Computed values

Calculations on Cu16Si8TeSe16S7 (Pm) with r2SCANh yield a magnetic moment of 0.00 μB/atom.

Calculations on Hg2CdTe2Se (Imm2) with r2SCAN+rVV10 yield a density of 7.20 g/cm³, an energy above competing phases of 35 meV/atom and a cohesive energy of 2.07 eV/atom.

Calculations on Sr2Ag6In (P-3m1) with DFT (PBEsol) yield a formation energy of -0.22 eV/atom.

Calculations on AgIn3As2Te2 (P-4m2) with HSE06 with spin-orbit coupling where it matters, at 300 K yield a density-of-states mass of the holes in HSE06 of 0.27 mₑ.

Calculations on interstitial Si in LuTa3O9 (P21/m) with the study of a defect (r2SCAN, against HSE06's band edges) yield a defect's formation energy in mid-gap, under the growth that favours it of -3.39 eV and an interstitial's formation energy in mid-gap, from its element of -4.24 eV.

Calculations on a MAX-phase Ti2GaN(10-10) slab with r2SCAN meta-GGA yield a surface energy of 1.76 J/m2.

With r2SCAN meta-GGA, we obtain for NbV (Pm-3m) a bulk modulus of 146 GPa. As measured, NbV (alloy, Im-3m) has a bulk modulus of 153.8 GPa (from elastic constants measured by in-situ neutron diffraction).

With r2SCAN meta-GGA, we obtain for Mn5Ga2Al (I4/mmm) a bulk modulus of 72 GPa.

Calculations on a Sr2NiRh3(01-12) slab (R-3m) with r2SCAN meta-GGA (remark: on (01−12), O next to Sr, H to Rh and Sr) yield a barrier to splitting adsorbed H2O in r2SCAN of 0.06 eV and a transition-state energy for splitting H2O in r2SCAN of -0.885 eV.

With HSE06+D3, we obtain for TlSb15Br48 (Cm) a volume of 32.4 Å³/atom.

Calculations on a Li7In2(10-11) slab (P-3m1) with r2SCAN meta-GGA yield a work function of 2.93 eV.

Calculations on SrGaGe (P63/mmc) with r2SCAN+rVV10 yield a shear modulus of 42 GPa and a Young's modulus of 99 GPa.